Computed values

1. hexagonal LaSBr in P6<sub>3</sub>mc, #186: r2SCAN+D4 computed energy gap 3.70 eV
2. orthorhombic CuBaBSe<sub>3</sub> in Pmn2<sub>1</sub>, #31: r²SCAN computed energy gap 1.42 eV
3. rhombohedral ZrSrN<sub>2</sub> in R-3m, #166: PBE computed energy gap 0.31 eV
4. monoclinic ZrBrCl in P2<sub>1</sub>/m, #11: HSEsol computed energy gap 0.87 eV
5. trigonal HfZnS<sub>3</sub> in P3m1, #156: HSE06 computed energy gap 0.70 eV
6. Ba2NiNbO6 in R-3m: r²SCAN computed energy gap 1.51 eV
7. KSiSb in P63mc: r²SCAN computed energy gap 0.73 eV
8. K2NiBr6 in C2/m: HSE06 computed energy gap 2.70 eV
9. monoclinic Ni<sub>5</sub>Sr<sub>2</sub>O<sub>12</sub> in C2/m, #12: r2SCAN+rVV10 computed energy gap 0.76 eV
10. hexagonal CrSi<sub>2</sub>N<sub>4</sub> in P6<sub>3</sub>/mmc, #194: r²SCAN computed energy gap 0.47 eV
11. hexagonal TlCl in P6<sub>3</sub>/mmc, #194: HSE06 computed energy gap 2.81 eV; vs experiment: TlCl (CsCl structure, Pm-3m): band gap = 3.25 eV (4.2 K, indirect, X6+ to R6-)
12. tetragonal UK<sub>3</sub>O<sub>2</sub>F<sub>5</sub> in I4<sub>1</sub>/a, #88: DD-r2SCANH with spin-orbit coupling computed energy gap 8.17 eV
13. triclinic NSO<sub>3</sub>F<sub>3</sub> in P1, #1: r2SCAN+D3 computed energy gap 3.61 eV
14. orthorhombic VTlRb<sub>2</sub>O<sub>4</sub> in Imm2, #44: r²SCAN computed energy gap 3.66 eV
15. SrTiO3 in R-3c: r²SCAN computed energy gap 2.32 eV; vs experiment: SrTiO3 (Pm-3m): band gap = 3.2 eV (powder, photoelectrochemical photocurrent spectrum)
16. hexagonal ZrCaO<sub>2</sub> in P6<sub>3</sub>/mmc, #194: r2SCANh computed energy gap 1.47 eV